ZnTe (space group P6422) (+2.4% biaxial strain in the (11-20) plane, other dimensions held) was studied in GLLB-SC, where its calculated minimum vertical band gap equals 0.561 eV. When unstrained ZnTe (cubic, F-43m) is measured, the band gap is 2.26 eV (300 K).
double perovskite Ba$_2$ZnWO$_6$ was studied in MS2, where its calculated minimum vertical band gap equals 3.347 eV.
Within TM, tetragonal CdZn$_3$O$_4$ (space group P-4m2, No. 115) (remark: doubtful: the gap is so narrow that the bands may be crossed or inverted) is found to have a calculated minimum vertical band gap of 0.141 eV. In the lab, CdZn3O4 (alloy, P63mc) shows a band gap of 2.46 eV (film, near-band-edge luminescence).
AlB2N3 (space group Imm2) (at 8 GPa) was studied in hybrid DFT (HSE06), where its calculated minimum vertical band gap equals 4.788 eV.
Within HISS+SOC, trigonal InSbCl$_6$ (space group P312, No. 149) is found to have a calculated minimum vertical band gap of 4.109 eV.
trigonal Cd$_4$Zn$_2$SSe$_5$ (space group P3m1, No. 156) was studied in TASK, where its calculated minimum vertical band gap equals 2.122 eV.
Within DFT (PBEsol), orthorhombic Ga$_3$PAs$_2$ (space group Imm2, No. 44) (lattice parameters set to Al$_3$PAs$_2$ values) is found to have a calculated minimum vertical band gap of 0.741 eV.
rhombohedral MgCdO$_2$ (space group R-3m, No. 166) was studied in hybrid DFT (HSE06), where its calculated minimum vertical band gap equals 3.385 eV.
Within r2SCAN+rVV10, rhombohedral Cd$_3$BeS$_3$Te (space group R3m, No. 160) is found to have a calculated minimum vertical band gap of 1.541 eV.
Within hybrid DFT (HSE06), tetragonal Ba$_4$H$_4$ICl$_3$ (space group I4mm, No. 107) is found to have a calculated minimum vertical band gap of 4.318 eV.
tetragonal ZnGa$_2$SiAs$_4$ (space group I-42m, No. 121) ((100) in-plane biaxial strain of +1%) was studied in optB88-vdW, where its calculated minimum vertical band gap equals 0.530 eV.
Within hybrid DFT (HSE06), orthorhombic SiC (space group Imm2, No. 44) (at 4 GPa) is found to have a calculated minimum vertical band gap of 2.476 eV. In experiments on SiC (3C, F-43m) at ambient pressure, the smallest direct gap is 6.0 eV (298 K).